First-principles data

Within HSE, ordered Sc0.5In0.25Ga0.25N in Cmmm (under biaxial strain of +2.4% in the (100) plane) is found to have a calculated band gap of 1.09 eV. A15 Nb3Au (under biaxial strain of +3% in the (111) plane) was studied in r²SCAN, where its lattice constant a equals 5.261 Å, its density equals 10.88 g/cm³, its mean distance to the nearest neighbour equals 2.703 Å, its shortest distance from Nb to its first shell of neighbours equals 2.632 Å, its longest distance from Nb to its first shell of neighbours equals 3.363 Å and its strain normal to the (111) plane equals -3.587 %. Experimentally, unstrained Nb3Au (A15, Pm-3n) has a = 5.21 Å. Fe4TiSi3 in P4/mmm was studied in HISS (remark: without LO-TO splitting), where its top optical phonon equals 536 cm-1. wurtzite Si0.5Ge0.5 (at 4 gigapascals) was studied in r²SCAN (remark: without LO-TO splitting), where its top optical phonon equals 431 cm-1. Experiment gives Si0.5Ge0.5 (diamond-type random alloy, Fd-3m) a highest zone-centre phonon of 490 cm⁻¹ (film, 300 K, Raman scattering). Within GGA-PBEsol, Ga2AlN3 in P3m1 (at 5 gigapascals) is found to have a volume of 10.8 Å³/atom. Within PET-OMat-S+D3(BJ) (machine-learned potential), ordered GaP0.2As0.6Sb0.2 in R3m is found to have a shear modulus (Hill average) of 37.80 GPa, a Young's modulus (Hill average) of 94.57 GPa, an elastic constant C11 of 119.1 GPa, an elastic constant C12 of 37.77 GPa, an elastic constant C13 of 30.88 GPa and an elastic constant C33 of 132.3 GPa. Within DFT-LDA, Ga4SnSb2S in I-42m is found to have a volume of 25.8 Å³/atom. Ti4PtLi in P4/mmm was studied in SCAN+rVV10, where its density of states within about 0.2 eV of the Fermi level equals 0.550 states/eV per atom. Within r²SCAN, B-Ta2O5 (at 9 gigapascals) is found to have a static permittivity of 30.1. As measured, Ta2O5 (phase not stated) at ambient pressure has a static permittivity of 25 (bulk material). Within HSE, Zr3N2 in R-3m (at 4.5 gigapascals) is found to have a calculated band gap of 0.00 eV. fluorite-type LuH2 in Fm-3m (+4.5% shear, axes [001] and [110]) was studied in r²SCAN, where its density of states within about 0.2 eV of the Fermi level equals 0.182 states/eV per atom, its mean Fermi velocity equals 7.658 10⁵ m/s, its Drude plasma energy (mean over directions) equals 5.257 eV, its resistivity times mean free path, ρλ (mean over directions) equals 13.93 10⁻¹⁶ Ω m², its energy relative to the unstrained cell equals 5.539 meV/atom and its shear stress equals 3.810 GPa. Rh3Zn in P4/mmm was studied in PET-OMAD-S (machine-learned potential), where its volume equals 13.4 Å³/atom.